{"compound": "cubic ZrHfCaSrO6", "space_group": "F-43m, cubic", "system": "at 12 GPa", "method": "PET-OMat-S (machine-learned potential)", "volume [Å3/atom]": 13.3}
{"compound": "ScAlN2", "space_group": "C2/m", "method": "PET-OMat-S (machine-learned potential)", "volume [Å3/atom]": 10.1}
{"compound": "antifluorite rubidium monoxide", "method": "PBEsol", "volume [Å3/atom]": 24.9, "experiment": "volume 25.52 Å³/atom (diffraction)"}
{"compound": "cubic yttrium trifluoride", "space_group": "Pm-3m, cubic", "method": "r²SCAN", "volume [Å3/atom]": 20.6, "experiment": "YF3 (Pnma): volume 11.96 Å³/atom (diffraction)"}
{"compound": "Mg2Zn5O7", "space_group": "R3m", "system": "at 4 GPa", "method": "LDA", "volume [Å3/atom]": 11.3}
{"compound": "rhombohedral ordered Si0.5Sn0.5", "space_group": "R3m, rhombohedral", "method": "PET-MAD-S 1.6 (machine-learned potential)", "volume [Å3/atom]": 27.4}
{"compound": "orthorhombic ordered In0.2Ga0.8P", "space_group": "Imm2, orthorhombic", "system": "+3% [100] uniaxial strain", "method": "PBE", "volume [Å3/atom]": 22.2}
{"compound": "GaAl4BN6", "space_group": "P3m1", "method": "AM05", "volume [Å3/atom]": 9.9}